Simulation summary

delafossite YCuO2 (R-3m), +2.4% biaxial strain in the (10-10) plane / QSGW / computed minimum direct band gap: 5.707 eV
PbTl2F2I4 (I4/mmm) / HSE06 / computed minimum direct band gap: 1.192 eV / harmonic mean of the directional hole effective masses: 0.929 m_e
C7H3F2As (P21/m) / PBEsol0 / computed minimum direct band gap: 4.031 eV
ordered FrNa0.5Li0.5Te (P-4m2) / SOGGA11-X / computed minimum direct band gap: 4.135 eV
hexagonal lanthanum sesquioxide / r²SCAN / computed minimum direct band gap: 4.345 eV [expt.: La2O3 (C-form, Ia-3): optical gap 5.6 eV (film, onset of strong absorption, UV absorption edge)]
ordered In0.6Ga0.4As0.4Sb0.6 (C2), at the lattice parameters of In3Ga2P2Sb3 / GW (G0W0 from HSE06) / computed minimum direct band gap: 0.929 eV
copper tin molybdenum sulfide (Cu6SnMoS8) (F-43m), sheared by +1.8% between the [110] and [001] axes / GGA-PBEsol / computed minimum direct band gap: 0.445 eV
Sc2GeO4 (Fd-3m), pressurized to 8 GPa / DD-PBE0 / computed minimum direct band gap: 3.530 eV
ordered PbZr0.5Ti0.5N2 (P4mm), at the lattice parameters of Ba2ZrTiN4 / TASK / computed minimum direct band gap: 1.260 eV
BiLaGeN2O2 (P3m1), at the lattice parameters of LaLuGeN2O2 / B3PW91 / computed minimum direct band gap: 2.781 eV
scheelite-type CaMoO4 (I41/a), +1.6% biaxial strain in the (100) plane, other dimensions held / HSE06 / computed minimum direct band gap: 5.056 eV / harmonic mean of the directional hole effective masses: 2.213 m_e / E_strained − E_unstrained: 3.063 meV/atom / average in-plane stress (tensile positive): 2.628 GPa [expt.: unstrained CaMoO4 (tetragonal scheelite, I41/a): band gap 4.5 eV (single crystal, optical absorption)]
LiLuNiPb (F-43m) / GGA-PBEsol / computed minimum direct band gap: 0.891 eV